PET-MAD-S 1.6 (machine-learned potential) predicts that tetragonal TiPtZn [P4/nmm, No. 129] has a cell volume per atom of 15.8 Å^3/atom. LDA gives MoRuGe [P-6m2] a cell volume per atom of 14.0 Å^3/atom. MACE-MPA-0 (machine-learned potential) predicts that monoclinic PbGe2 [C2/m, No. 12] has a cell volume per atom of 28.9 Å^3/atom. HSE06 gives trigonal CaZnOS [P3m1, No. 156] a theoretical Eg of 3.86 eV. In experiments on CaZnOS (P63mc), the band gap is 3.7 eV (experimental value quoted from Sambrook et al. 2007). M06 gives alpha-AgGaO2 [R-3m, No. 166] a theoretical Eg of 2.81 eV. Experimentally, it has a band gap of 2.38 eV (α, delafossite). GGA-PBEsol gives rhombohedral ordered SnSe0.5S1.5 [R-3m, No. 166] a lowest zone-centre optic mode frequency (negative when imaginary) of 52.80 cm⁻¹. GGA-PBEsol predicts that trigonal MgPb2SSe2 [P-3m1, No. 164] has a Debye temperature derived from elastic moduli of 236.1 K. r²SCAN predicts that monoclinic W2AlC [Cm, No. 8] has an a-axis length of 5.056 angstrom, a lattice parameter b of 2.920 angstrom, a c-axis lattice parameter of 7.265 angstrom, a density of 12.94 g cm⁻³, a mean nearest-neighbour (NN) spacing of 2.299 angstrom and an average distance between Al and its 12 nearest neighbours of 2.850 angstrom. vdW-DF2 predicts that orthorhombic K2ZnSe2 [Ibam, No. 72] has a theoretical Eg^dir of 1.848 eV. In the lab, K2ZnSe2 (Ibam) shows a band gap of 3.4 eV (powder, diffuse reflectance). HSE06 gives TaSbO5 [P4/n] a theoretical Eg^dir of 4.384 eV. HSE06 gives tetragonal Ca2TeO [P4/mmm, No. 123] a cell volume per atom of 24.7 Å^3/atom. GGA-PBEsol gives Al2Te3 [Imm2] a bulk modulus of 26 GPa. MS-B86bl predicts that cubic BaSrYAsO6 [F-43m, No. 216] has a cell volume per atom of 13.8 Å^3/atom. HSE12 predicts that MoSi2-type Au2Al ((001) in-plane biaxial strain of -1%) has a cell volume per atom of 16.2 Å^3/atom. HISS predicts that tetragonal AgHg2GaO4 [I-42m, No. 121] (remark: doubtful) has a theoretical Eg of 1.02 eV. r2SCAN+D3(BJ) predicts that 1T-PtS2 [P-3m1, No. 164] (+2.25% shear, axes [1-100] and [0001]) (remark: without LO-TO splitting) has an ω_max(Γ) of 346 cm⁻¹. In the lab, PtS2 (P-3m1) shows a highest zone-centre phonon of 343 cm⁻¹ (film, Raman). r²SCAN predicts that trigonal ordered Ba0.5Sr0.5PtAs [P-3m1, No. 164] has a ρλ product along [001] of 66.80 10⁻¹⁶ Ω m². r²SCAN predicts that tetragonal ordered BaSe0.75Te0.25 [I4/mmm, No. 139] (+1% strain applied along the [110] axis) (remark: without LO-TO splitting) has an ω_max(Γ) of 129 cm⁻¹. r²SCAN predicts that AlAu [Cm] has a cell volume per atom of 16.6 Å^3/atom. optB88-vdW gives trigonal Hf4VS6Se4 [P3m1, No. 156] a net magnetization of 0.07 μ_B/atom. OFR2 predicts that tetragonal ScNbGa [P4/nmm, No. 129] has a cell volume per atom of 19.0 Å^3/atom. HSE06 gives monoclinic TaMnCrS6 [Cm, No. 8] a maximum local spin moment of 3.433 μB. PET-OMat-S (machine-learned potential) predicts that monoclinic ordered In0.5Ga0.5P0.5Sb0.5 [P2_1/m, No. 11] has a lowest zone-centre optic mode frequency (negative when imaginary) of 24.76 cm⁻¹. rVV10 gives trigonal ordered Hf0.25Ti0.75S0.75Se1.25 [P3m1, No. 156] a formation enthalpy of -1.26 eV/atom. r²SCAN gives Rh2Cd3In [Fmmm] a density of 8.766 g cm⁻³, a mean nearest-neighbour (NN) spacing of 2.720 angstrom, an a-axis length of 6.030 angstrom, a lattice parameter b of 8.989 angstrom, a c-axis lattice parameter of 9.197 angstrom and an average distance between In and its 4 nearest neighbours of 2.706 angstrom. r²SCAN predicts that zinc-blende GaAs (+1.5% strain applied along the [001] axis) has a cell volume per atom of 22.9 Å^3/atom. In experiments on unstrained GaAs (F-43m), the volume is 22.59 Å³/atom (diffraction). MACE-MPA-0 (machine-learned potential) gives Ba2YAuO6 [Fm-3m] a polycrystalline longitudinal elastic wave velocity vl of 5.389 km/s, an isotropic aggregate VS of 2.869 km/s and a Debye temperature derived from elastic moduli of 385.0 K. r²SCAN gives cubic TiTaMoIr [F-43m, No. 216] a DOS within ~0.2 eV of EF of 0.249 states/eV per atom, a mean Fermi speed of 4.768 10⁵ m/s, an intraband plasma frequency ωp (isotropic average) of 3.780 eV and a bulk resistivity × MFP, directional mean of 21.23 10⁻¹⁶ Ω m². r²SCAN gives tetragonal HfPt5Al [P4/mmm, No. 123] a formation enthalpy of -1.03 eV/atom. AM05 gives CaPdGeSi2 [I4mm] a DOS within ~0.2 eV of EF of 0.297 states/eV per atom. MACE-MPA-0 (machine-learned potential) predicts that rhombohedral ordered HgS0.8Se0.2 [R3m, No. 160] has a cell volume per atom of 27.9 Å^3/atom. MACE-MPA-0 (machine-learned potential) gives tetragonal BaNbRhAs2 [I-4m2, No. 119] a polycrystalline shear modulus in the Voigt-Reuss-Hill approximation of 26.77 GPa, an E_VRH of 72.27 GPa, a C11 of 118.3 GPa, a C12 of 54.26 GPa, a C13 of 65.96 GPa and a C33 of 112.6 GPa.